With r2SCAN+U, we obtain for tetragonal Cl4CsMn in #127 a calculated direct gap Eg^dir of 1.29 eV.
With r2SCANh, we obtain for MoSiN2 in I-42d (no spin) a calculated energy gap of 0.00 eV.
With vdW-DF-cx, we obtain for Ca3S2Br2 in I4/mmm a crystallographic density Dx of 3.01 g cm⁻³.
Calculations on tetragonal AgBS2 in #122 with r2SCANh yield a calculated energy gap of 2.97 eV.
Calculations on hexagonal bismuth telluride chloride in #186 with DD-r2SCANH with spin-orbit coupling yield a calculated energy gap of 0.99 eV. When it is measured, the band gap is 0.77 eV (an absorption edge that doping may raise slightly, at 5 K, by infrared transmission, on thin flakes).
Calculations on tetragonal BiOBr in P4/nmm with r2SCAN yield an ε∞ (r2SCAN) of 5.75.
With r2SCAN, we obtain for LiScTi3O8 in R3m a cell volume per atom of 11.8 Å^3/atom.
Calculations on orthorhombic lithium gallium sulfide with G0W0 with the Wannier-Mott model (from r2SCAN) yield a lowest direct exciton energy (G0W0+BSE) of 4.75 eV.